{"formula": "O3 Sn1 Zn1", "sg": "Pnc2", "case": "Sn_Zn^×, 40-atom cell", "xc": "DD-r2SCANH", "computed largest gap near EF [eV]": 2.368, "computed ε(lowest unoccupied) − ε(highest occupied) [eV]": 0.000, "experiment": "undoped O3 Sn1 Zn1 (R-3): band gap 3.7 eV (powder, optical absorption)"}
{"formula": "MgGeAs2", "sg": "I-42d", "case": "Bi substituting for As, 1 in 16", "xc": "HSE06", "computed largest gap near EF [eV]": 1.320, "computed ε(lowest unoccupied) − ε(highest occupied) [eV]": 1.320}
{"formula": "Bi1 F6 Na1", "sg": "R-3", "case": "Mg_Na, 1 in 4", "xc": "r2SCAN", "computed largest gap near EF [eV]": 4.720, "computed ε(lowest unoccupied) − ε(highest occupied) [eV]": 0.000}
{"formula": "Mg1 S4 Zn3", "sg": "P3m1", "xc": "HSE06", "computed largest gap near EF [eV]": 3.493, "computed ε(lowest unoccupied) − ε(highest occupied) [eV]": 3.493, "experiment": "Zn0.75Mg0.25S (alloy, P63mc): band gap 3.95 eV (film, 300 K, optical transmission)"}
{"formula": "Bi4 O12 Si3", "sg": "I-43d", "case": "Nb_Bi, 1 in 8", "xc": "DD-PBE0", "remark": "doubtful", "computed largest gap near EF [eV]": 2.626, "experiment": "undoped Bi4 O12 Si3 (I-43d): optical gap 4.35 eV (single crystal, transmission cut-off wavelength)"}
{"formula": "Ag1 La1 S2 Sr1 Te1", "sg": "Cmcm", "case": "S_i^×, 36-atom cell", "xc": "DD-PBE0", "computed largest gap near EF [eV]": 2.265, "computed ε(lowest unoccupied) − ε(highest occupied) [eV]": 2.265}
{"formula": "Cd3 Pb1 Se2 Te2", "sg": "Pm", "case": "Te_Cd^× (site 3 of 3), 32-atom cell", "xc": "HSE06", "computed largest gap near EF [eV]": 1.505, "computed ε(lowest unoccupied) − ε(highest occupied) [eV]": 1.505}
{"formula": "Y2Sc3InN6", "sg": "Pmmm", "case": "Cd substituting for In, 1 in 4", "xc": "HSE06", "computed largest gap near EF [eV]": 1.384, "computed ε(lowest unoccupied) − ε(highest occupied) [eV]": 0.000}